At the r2SCAN level, Eu2Zn2GeSi (P-6m2) shows a formation energy per atom of -0.62 eV per atom.
According to r2SCAN, Zr2Ti4Zn3C3 (C2/c) has a formation energy per atom of -0.70 eV per atom.
According to r²SCAN+U, MnH2Se2O8 (P21/c) has a formation energy per atom of -1.06 eV per atom.
According to r²SCAN+rVV10, AuGeSb (C2) has a formation energy per atom of -0.02 eV per atom.
At the r2SCAN level, MnInTiSe3 (P2_1/m) shows a formation energy per atom of -0.91 eV per atom.
At the r²SCAN+rVV10 level, La3Y2Sb3 (P6_3/mcm) shows a formation energy per atom of -1.13 eV per atom.
According to r2SCAN, CsBe2AcF8 (R-3) has a formation energy per atom of -3.75 eV per atom.
At the r2SCAN level, Ti2CrRu (P4/mmm) shows a formation energy per atom of -0.38 eV per atom.
According to r2SCAN, Ti3Mn2 (P4/mmm) has a formation energy per atom of -0.07 eV per atom.
According to r²SCAN+U, β-copper(II) pyrophosphate has a formation energy per atom of -1.91 eV per atom.
At the r2SCAN level, Pu2F5 (Ibam) shows a formation energy per atom of -4.00 eV per atom.
At the r2SCAN level, Rb5ThO5 (C2/m) shows a formation energy per atom of -1.91 eV per atom.
At the r2SCAN level, PdAgSb4 (P2_1/c) shows a formation energy per atom of -0.09 eV per atom.
According to r2SCAN, PdF2 (P21/c) has a formation energy per atom of -1.30 eV per atom. When PdF2 (P42/mnm) is measured, the formation enthalpy is -495 kJ/mol, or -1.71 eV per atom (at 298 K, by solution calorimetry).
According to r2SCAN, IrPd2Pt9 (P4/mmm) has a formation energy per atom of 0.01 eV per atom.
At the r2SCAN level, YSc6Zr2 (P-6m2) shows a formation energy per atom of 0.06 eV per atom.